formula & space group & case & functional & cell volume per atom [Å³ per atom] & experiment \\
\hline
β-lutetium disilicate & - & - & SevenNet-0 (machine-learned potential) & 12.7 & volume 12.51 Å³/atom (293 K, diffraction) \\
Mg2SbAs3 & Cmc2_1, #36 & at 1.5 GPa & HSE06 hybrid DFT & 26.7 & - \\
Mg2TaO3 & P-3m1, #164 & - & DFT (PBEsol) & 9.7 & - \\
Sc2VPO8 & I-4m2, #119 & at 6 GPa & r2SCAN meta-GGA & 10.8 & - \\
Ba3ZnSe4 & R-3c, #167 & - & DFT (PBEsol) & 31.6 & - \\
CdHgZn2Te4 & Aem2 & Cm order with 62% unlike pairs & r2SCAN meta-GGA & 31.8 & - \\
Ta4Ni3 & P6/mmm, #191 & - & DFT-LDA & 14.0 & - \\
Hf2Si & I4/mcm & - & OFR2 & 18.2 & - \\